Simulation summary

When LaAuAl₆ (P4/mmm, no. 123) is calculated with r2SCAN meta-GGA, the formation energy is -0.4 eV/atom.
We ran DFT (PBEsol) on ordered Sc₀.₂₅In₀.₅Ga₀.₂₅N (Pmm2, no. 25) and found that its lowest optical phonon at the zone centre (negative if imaginary) is -106.1 cm⁻¹.
When 2H-Si is calculated with HSE06 hybrid DFT, the theoretical band gap is 1.0 eV. As measured, Si (P63/mmc) has an optical gap of 1.2 eV (4H, single crystal).
When Ge₅Si (I-4m2, no. 119) is calculated with TASK, the theoretical band gap is 1.1 eV.
We ran rev-vdW-DF2 on Ta2Pd3 (Fmmm) and found that its density of states within about 0.4 eV of the Fermi level is 0.693 states/eV per atom.
When TaCoGe (P4/nmm, no. 129) (+1.5% strain along [001], no Poisson relaxation) is calculated with HISS, the theoretical band gap is 0.0 eV.
When ZnNi2In (P4/mmm) is calculated with SevenNet-0 (machine-learned potential), the bulk modulus is 140 GPa.
We ran AM05 on NaLuS₂ (R-3m, no. 166) ((0001) in-plane biaxial strain of -1.5%) and found that its volume is 21 Å³/atom. When unstrained NaLuS2 (R-3m) is measured, the volume is 21.49 Å³/atom (293 K, diffraction).
We ran HSE06 hybrid DFT on LaRu₂Si₂N (I4/mmm, no. 139) (uniaxial [110] strain of -1.5%) and found that its lowest optical phonon at the zone centre (negative if imaginary) is 58.39 cm⁻¹.
When MgNbVO₂F₈ (Cm, no. 8) is calculated with SCAN (remark: doubtful: it includes the strain energy of another functional's geometry), the formation energy is -3.2 eV/atom.
We ran HISS on NbNiB₄ (Cmmm, no. 65) (keeping the ZrNiB₄ lattice) and found that its theoretical band gap is 0.0 eV.
When ordered Mg₀.₂₅Zn₀.₅Cd₀.₂₅Te₀.₂₅S₀.₂₅Se₀.₅ (Pm, no. 6) is calculated with DFT (PBEsol), the bulk modulus is 55 GPa.
When ordered InP₀.₄As₀.₆ (Cm, no. 8) is calculated with r²SCAN0, the theoretical band gap is 1.7 eV. In the lab, InP0.4As0.6 (alloy, F-43m) shows a band gap of 0.79 eV (film, 77 K, photoluminescence).
When CaPd3B (P4mm) (+4.5% shear strain between [001] and [110]) is calculated with PET-OMat-S (machine-learned potential), the lowest optical phonon at the zone centre (negative if imaginary) is 103.4 cm⁻¹.
We ran DFT-LDA on InAl₅Sb₆ (C222, no. 21) (remark: doubtful: it includes the strain energy of another functional's geometry) and found that its formation energy is -0.1 eV/atom.
We ran DFT (PBEsol) on BaLa₃ (P4/mmm, no. 123) and found that its resistivity times mean free path, ρλ (mean over directions) is 13.28 10⁻¹⁶ Ω m², its resistivity times mean free path, ρλ (in the basal plane) is 12.38 10⁻¹⁶ Ω m², its resistivity times mean free path, ρλ (along c) is 15.53 10⁻¹⁶ Ω m², its Poisson's ratio (Hill average) is 0.213, its longitudinal speed of sound in a polycrystal is 2.558 km/s and its transverse speed of sound in a polycrystal is 1.544 km/s.
When Li4AgI5 (R3m) is calculated with PET-OMat-S (machine-learned potential), the formation energy is -1.1 eV/atom.
When DyYV₂O₈ (I-4m2, no. 119) is calculated with SOGGA, the formation energy is -3.0 eV/atom.
When AgCuSb₂ (Amm2, no. 38) is calculated with r2SCAN meta-GGA, the density of states within about 0.2 eV of the Fermi level is 0.366 states/eV per atom, the mean Fermi velocity is 7.494 10⁵ m/s, the Drude plasma energy (mean over directions) is 5.963 eV and the resistivity times mean free path, ρλ (mean over directions) is 13.93 10⁻¹⁶ Ω m².
We ran DFT-LDA on CuAsS (P-3m1, no. 164) and found that its lowest optical phonon at the zone centre (negative if imaginary) is 52.75 cm⁻¹.
When SrLaAg₂Si₂ (P-3m1, no. 164) is calculated with r²SCAN+SOC, the volume is 24 Å³/atom.
When NbV₂Pd₃ (P4/mmm, no. 123) is calculated with DFT (PBEsol), the lowest optical phonon at the zone centre (negative if imaginary) is 86.68 cm⁻¹, the resistivity from phonons at 300 K (in the basal plane) is 18.49 μΩ cm, the resistivity from phonons at 300 K (along c) is 18.04 μΩ cm, the electron-phonon coupling constant λ is 0.479 and the electrons' mean free path at 300 K is 4.680 nm.
When ordered FrBa₀.₅Sr₀.₅F₃ (Fm-3m, no. 225) ((111) in-plane biaxial strain of +2%) is calculated with DFT (PBEsol), the lowest optical phonon at the zone centre (negative if imaginary) is -67.96 cm⁻¹.
When LaMoN3 (Pmc21) is calculated with r²SCAN-L, the theoretical band gap is 1.2 eV.
We ran MACE-MPA-0 (machine-learned potential) on ScSeO (Cmce) and found that its formation energy is -2.4 eV/atom.
When ZrGa₂Si (P4/mmm, no. 123) is calculated with PET-MAD-S 1.6 (machine-learned potential), the shear modulus (Hill average) is 23.91 GPa, the Young's modulus (Hill average) is 65.71 GPa, the elastic constant C11 is 151.6 GPa, the elastic constant C12 is 70.32 GPa, the elastic constant C13 is 76.22 GPa and the elastic constant C33 is 82.82 GPa.
We ran r2SCAN meta-GGA on RuRhPt₄Al₆ (I4/mmm, no. 139) and found that its density of states within about 0.4 eV of the Fermi level is 0.261 states/eV per atom and its highest zone-centre vibration of the computed cell is 374.2 cm⁻¹.
We ran DFT (PBEsol) on Sr2In (I4/mmm) and found that its elastic constant C13 is 15.18 GPa, its elastic constant C33 is 23.99 GPa, its elastic constant C44 is 16.17 GPa, its Drude plasma energy (mean over directions) is 3.863 eV, its Drude plasma energy (in the basal plane) is 3.878 eV and its Drude plasma energy (along c) is 3.831 eV.
When ordered Hf₀.₅Zr₁.₅GeN (P3m1, no. 156) is calculated with MACE-MPA-0 (machine-learned potential), the formation energy is -1.2 eV/atom.
When SrMgNBr (R-3m, no. 166) is calculated with DFT (PBEsol), the elastic constant C13 is 29.40 GPa, the elastic constant C33 is 119.4 GPa, the elastic constant C44 is 24.60 GPa, the Poisson's ratio (Hill average) is 0.275, the longitudinal speed of sound in a polycrystal is 4.842 km/s and the transverse speed of sound in a polycrystal is 2.698 km/s.
We ran HSE12+SOC on HfMoC₂ (P6₃/mmc, no. 194) and found that its volume is 11 Å³/atom.
When YRu₂AlSi (I4mm, no. 107) is calculated with MS2, the formation energy is -0.6 eV/atom.